formula; symmetry; system; method; remark; result; experiment
Cs2NaInI4; P2/m, No. 10; -; HSE06 hybrid DFT; -; calculated smallest direct gap 3.613 eV; -
Sc4Se3SCl4; Fmm2, No. 42; -2% (001) biaxial strain; HSE06+D3(BJ); without LO-TO splitting; top optical phonon 354 cm-1; -
CaZnAgGa; F-43m, No. 216; -; HSE06 hybrid DFT; doubtful: it includes the strain energy of another functional's geometry; energy of formation -0.18 eV/atom; -
3R-AgInO2; -; +1.6% (11-20) biaxial strain; DFT (PBEsol); -; "lattice constant c 19.12 Å; density 7.098 g/cm³; mean distance to the nearest neighbour 2.112 Å; shortest distance from Ag to its first shell of neighbours 2.088 Å; longest distance from Ag to its first shell of neighbours 2.088 Å; strain normal to the (11-20) plane -1.424 %"; unstrained AgInO2 (R-3m): a = 3.277, c = 18.878 Å (diffraction)